Simulation summary

HSE06 predicts that LaSb2O4Cl (P4/mmm) has a calculated band gap of 1.44 eV.

HSE06 predicts that cubic perovskite cesium magnesium chloride has a calculated band gap of 5.44 eV. In experiments on CsMgCl3 (P63/mmc), the band gap is 8.5 eV.

PBEsol gives PbGe2Cl6 (C2/m) a calculated band gap of 2.90 eV.

CAM-B3LYP gives Hg3MgSe4 (R3m) a calculated band gap of 2.81 eV.

HSE12 predicts that Sn3PtS6Se2 (P3m1) (uniaxial ε_[11-20] = +2.4%, ε_⊥ = 0) has a calculated band gap of 1.03 eV.

HISS predicts that K2AgRhH6 (P-3m1) (on the lattice of Rb2AgRhH6) has a calculated band gap of 3.66 eV.

M06-2X gives NaH (R3m) a calculated band gap of 6.03 eV.

r2SCAN predicts that Ba2ZnSeO6 (Fm-3m) (+1.2% biaxial strain parallel to (001)) has a calculated band gap of 0.16 eV.

DSH gives rubidium germanide (P-62m) a calculated band gap of 2.34 eV.

optPBE-vdW gives Sn2SeTe (Pmm2) (on the lattice of Pb2SeTe) (remark: doubtful: the gap is so narrow that the bands may be crossed or inverted) a calculated band gap of 0.12 eV.

SOGGA predicts that Cu5Sn (R32) has a calculated band gap of 0.00 eV. Experiment gives Cu5Sn (phase not stated) a band gap of 0 eV (metallic, no gap).

PBEsol predicts that AgZnInS3 (Cm) has a calculated band gap of 0.35 eV.

r2SCAN gives Nb2Mo3N5 (P-6m2) a calculated band gap of 0.00 eV.

DD-RSH-CAM predicts that Bi4Se3O4 (Amm2) (-2.4% biaxial strain in the (010) plane) has a calculated band gap of 1.17 eV.

HSE06 predicts that Ge5Si3 (P-4m2) has a calculated band gap of 0.94 eV.

HSE06 predicts that Cu3Ga (Fm-3m) has a calculated band gap of 0.00 eV.

LDA gives K2LaYO4 (P2/m) (+1.12% shear strain between [010] and [001]) a calculated band gap of 3.45 eV.

LDA predicts that CsNaS (P42/mmc) has a calculated band gap of 0.95 eV.

EV93 gives Mg2Cd2Hg2TeS5 (C2) a calculated band gap of 1.31 eV.

mBEEF predicts that Sc4Ga2CN (P-3m1) has a calculated band gap of 0.00 eV.

TPSSh predicts that GeS2 (P21/c) (on the lattice of SiS2) has a calculated band gap of 3.00 eV. Measurements on unstrained GeS2 (amorphous) find an optical gap of 3.2 eV (298 K, approximate).

PBEsol+D3(BJ) gives monoclinic Cu2SiS3 (Cc) (+5.4% shear strain between [010] and [100]) a calculated band gap of 1.17 eV. Measurements on unstrained Cu2SiS3 (Cc) find a band gap of 2.56 eV (powder).

HSE06 gives GeSi3C3Sn (Cm) (+0.5% biaxial strain parallel to (010)) a calculated band gap of 0.63 eV.

LDA gives Ca2SSe (R-3m) (uniaxial strain ε = -0.75% along [0001]) a calculated band gap of 1.95 eV.

HSE06 predicts that Hf2TaN (Cmmm) has a calculated band gap of 0.00 eV.

LDA+U predicts that Cu2ZnTiS2Se2 (Fmm2) has a calculated band gap of 0.53 eV.

r2SCAN0 gives Ba2ScNaO4 (P4/mmm) a calculated band gap of 2.81 eV.

AM05 gives MgZnO2 (P-6m2) a calculated band gap of 1.22 eV. As measured, Mg0.5Zn0.5O (alloy) has a band gap of 4.5 eV (film, metastable solid solution).

HSE06 predicts that Sr2As (I4/mmm) has a calculated band gap of 0.00 eV.

optB86b-vdW gives Rb2ZrClI3Br2 (Cm) a calculated band gap of 1.82 eV.

HSE06 predicts that GaAl2PSb2 (Imm2) has a calculated band gap of 1.11 eV.

SCAN predicts that Pd6HfSn (Fm-3m) has a calculated band gap of 0.00 eV.